At the r2SCAN+rVV10 level, ordered Sn₀.₅Ge₁.₅O₃ (R3) (remark: doubtful) shows a unit-cell parameter c of 19.45 Å.
According to HSE06+D3, TeSe2 (R-3m) (+1% uniaxial strain along [1-100]) has a unit-cell parameter c of 19.05 Å, a mass density of 5.587 g cm⁻³, an average nearest-neighbor distance ⟨dNN⟩ of 2.791 Å, a shortest center-to-vertex distance in the Te coordination polyhedron of 2.791 Å, a maximum distance from Te to its first-shell neighbors of 2.796 Å and a mean transverse strain ε_trans of -0.266 %.
At the r2SCAN meta-GGA level, NbIr (P4/mmm) (uniaxial [100] strain of -0.5%) shows a unit-cell parameter c of 3.877 Å, a mass density of 14.98 g cm⁻³, an average nearest-neighbor distance ⟨dNN⟩ of 2.799 Å, a shortest center-to-vertex distance in the Ir coordination polyhedron of 2.799 Å, a maximum distance from Ir to its first-shell neighbors of 2.864 Å and a mean transverse strain ε_trans of 0.130 %. Experiment gives unstrained NbIr (L1_0, P4/mmm) a density of 15.2 g/cm³. Experiment gives unstrained NbIr (P4/mmm) a = 2.85, c = 3.861 Å (diffraction).
At the r2SCAN meta-GGA level, ordered In₀.₅Ga₀.₅P₀.₂₅As₀.₇₅ (R3m) (+2% equibiaxial strain in (101̄0)) shows a unit-cell parameter c of 41.47 Å, a mass density of 5.063 g cm⁻³, an average nearest-neighbor distance ⟨dNN⟩ of 2.509 Å, a shortest center-to-vertex distance in the In coordination polyhedron of 2.594 Å, a maximum distance from In to its first-shell neighbors of 2.680 Å and a strain perpendicular to the (101̄0) plane of -1.278 %.
At the r2SCAN meta-GGA level, Sb₄AlNAs₄ (I4̄) (uniaxial [110] strain of -0.5%) shows a unit-cell parameter c of 7.285 Å, a mass density of 5.524 g cm⁻³, an average nearest-neighbor distance ⟨dNN⟩ of 2.348 Å, a shortest center-to-vertex distance in the As coordination polyhedron of 2.450 Å, a maximum distance from As to its first-shell neighbors of 2.686 Å and a mean transverse strain ε_trans of 0.138 %.
At the r2SCAN meta-GGA level, YbNi₂Si₂ (I4/mmm) (+0.75% equibiaxial strain in (100)) shows a unit-cell parameter c of 9.628 Å, a mass density of 7.781 g cm⁻³, an average nearest-neighbor distance ⟨dNN⟩ of 2.430 Å, a shortest center-to-vertex distance in the Yb coordination polyhedron of 3.033 Å, a maximum distance from Yb to its first-shell neighbors of 3.119 Å and a strain perpendicular to the (100) plane of -0.597 %.
According to r2SCAN meta-GGA, W₂N (P6₃/mmc) (+4.5% equibiaxial strain in (101̄0)) has a unit-cell parameter c of 10.79 Å, a mass density of 16.70 g cm⁻³, an average nearest-neighbor distance ⟨dNN⟩ of 2.189 Å, a shortest center-to-vertex distance in the N coordination polyhedron of 2.189 Å, a maximum distance from N to its first-shell neighbors of 2.233 Å and a strain perpendicular to the (101̄0) plane of -4.380 %. Experimentally, unstrained W2N (cubic, Fm-3m) has a density of 17.7 g/cm³.
At the HSE06+D3 level, tetragonal CHN (I4mm) shows a unit-cell parameter c of 4.251 Å, a mass density of 1.078 g cm⁻³, an average nearest-neighbor distance ⟨dNN⟩ of 1.105 Å, a shortest center-to-vertex distance in the C coordination polyhedron of 1.083 Å and a maximum distance from C to its first-shell neighbors of 1.149 Å. As measured, it has a = 4.63, c = 4.34 Å (phase I (tetragonal, high-temperature), diffraction).